CsCl-type InTe by PET-MAD-S 1.6 (machine-learned potential) => volume 28.5 Å³/atom [experiment: InTe (Fm-3m): volume 29.22 Å³/atom (diffraction)]
TaMn2B6 in P6/mmm, on the lattice of TaMo2B6 by DFT-PBEsol => magnetic moment 0.52 μB/atom
BiInSe in P3m1 by PBE+D3(BJ) => density of states within about 0.4 eV of the Fermi level 0.549 states/eV per atom
LaHO2 in P21/m, -4.5% biaxial strain in the (001) plane, other dimensions held by DFT (r2SCAN) => mean distance to the nearest neighbour 1.647 Å, shortest distance from H to its first shell of neighbours 0.965 Å, longest distance from H to its first shell of neighbours 0.965 Å
PtK2C2 in P-3m1 by DFT-PBEsol => computed band gap 0.88 eV
Cd4SSeTe2 in Pm, external pressure of 4 GPa by Stillinger-Weber (force field) => lowest optical phonon at the zone centre (negative if imaginary) 56.36 cm⁻¹
Fe2PdNi in P3m1 by DFT-PBEsol => lattice constant a 2.584 Å, lattice constant c 8.389 Å, density 9.478 g/cm³, mean distance to the nearest neighbour 2.512 Å
OsMgCa2O6 in Fm-3m by MACE-MPA-0 (machine-learned potential) (remark: without LO-TO splitting) => highest zone-center phonon 823 cm-1
L10 MnPt by DFT-PBEsol (remark: doubtful: the run may have ended in a false, metastable or unconverged electronic or spin state) => lattice constant a 2.743 Å, lattice constant c 3.710 Å, density 14.87 g/cm³, mean distance to the nearest neighbour 2.684 Å [experiment: a = 2.83, c = 3.665 Å (L1_0, primitive tetragonal cell)]
orthorhombic tridymite (SiO2) in C222_1, +2% [010] uniaxial strain, lateral dimensions fixed by non-SCC DFTB (tight binding) => energy relative to the unstrained cell 1.627 meV/atom, uniaxial stress, positive in tension 1.900 GPa
PdCo2Si3 in P4mm by SevenNet-l3i5 (machine-learned potential) (remark: doubtful: it relaxed to a cell whose proportions differ from the given one's by over 8%) => lowest optical phonon at the zone centre (negative if imaginary) 65.44 cm⁻¹
SrSiN2 in P4/nmm by optB88-vdW => formation energy -1.07 eV/atom
MnSeTe in P2_1/c, +2.4% [001] uniaxial strain, lateral dimensions fixed by DFT-PBEsol (remark: doubtful) => energy relative to the unstrained cell 4.805 meV/atom
Ti2ZrHfSe8 in Pm by MACE-MPA-0+D3(BJ) (machine-learned potential) => formation energy -1.15 eV/atom
Al5GaN4As2 in P3m1 by DFT (r2SCAN) => density of states within about 0.4 eV of the Fermi level 0.092 states/eV per atom
GaNaSi2O6 in C2/c, [010] axis strained uniaxially by +0.75% by PET-OMat-S+D3(BJ) (machine-learned potential) => energy relative to the unstrained cell 0.301 meV/atom, uniaxial stress, positive in tension 1.183 GPa
Sn in P6_3/mmc by PET-MAD-S 1.6 (machine-learned potential) => volume 35.6 Å³/atom [experiment: Sn (I41/amd): volume 27.05 Å³/atom (diffraction)]
HgMnPb2O4 in P4/mmm by PET-OMat-S (machine-learned potential) => volume 18.6 Å³/atom
Hg3AsSe4I, ultrathin sheet, in-plane εxx = εyy = +2% by DFT (LDA) (remark: doubtful) => ionization potential 5.85 eV
NaCl-type ZrAs by DFT (LDA) => formation energy -1.19 eV/atom
rock-salt BN by DFT-PBEsol => computed smallest direct gap 5.858 eV [experiment: BN (hexagonal (layered), P63/mmc): smallest direct gap 6.42 eV (film, 300 K, photocurrent excitation spectroscopy)]
TiO2 in P3_121 by DFT (LDA) => volume 16.5 Å³/atom [experiment: TiO2 (P42/mnm): volume 10.39 Å³/atom (300 K, diffraction)]
cubic ScF3 by vdW-DF2 => volume 17.3 Å³/atom [experiment: volume 16.15 Å³/atom (300 K, diffraction)]
HfNbN2 in P-3m1 by DFT (r2SCAN) => density 11.23 g/cm³, mean distance to the nearest neighbour 2.219 Å, lattice constant a 3.052 Å, lattice constant c 10.98 Å, mean distance from the Nb site to its 6 nearest neighbours 2.229 Å
Zr2WSiO8 in R3m by r²SCAN+rVV10 (remark: doubtful: it includes the strain energy of another functional's geometry) => formation energy -2.72 eV/atom
Hf3TiVN5 in Imm2, -1% uniaxial strain along [010] by DFT-PBE (remark: doubtful) => volume 10.7 Å³/atom
YGdGe2 in Amm2, ε_biax = +1% in the (100) plane by DFT-PBEsol => density of states within about 0.2 eV of the Fermi level 0.565 states/eV per atom, mean Fermi velocity 4.024 10⁵ m/s, spin polarisation near the Fermi level -12.85 %, largest spin moment on one atom 6.997 μB, energy relative to the unstrained cell 2.381 meV/atom, mean in-plane stress, positive in tension 1.726 GPa
Au by DFT-PBEsol => lattice constant a 4.104 Å, density 18.92 g/cm³, mean distance to the nearest neighbour 2.902 Å [experiment: a = 4.078 Å (fcc, 298 K), density 19.3 g/cm³ (pure)]
rock-salt CsH in Fm-3m by DFT-PBEsol => mean electronic relative permittivity 3.296, long-wavelength refractive index (mean over directions) 1.816, birefringence (extraordinary less ordinary index) 0.000 [experiment: refractive index 1.28 (at 589 nm)]
ScB3P4 in R3m, external pressure of 3 GPa by DFT-PBE => computed band gap 0.00 eV
Sn2Cu2AuPd in Cmcm by DFT-PBE => density 10.30 g/cm³, mean distance to the nearest neighbour 2.694 Å, lattice constant a 5.676 Å, lattice constant b 13.33 Å, lattice constant c 5.692 Å
TeSe3 in P4/mmm, [001] axis strained uniaxially by +1.6% by DFT (LDA) => volume 23.7 Å³/atom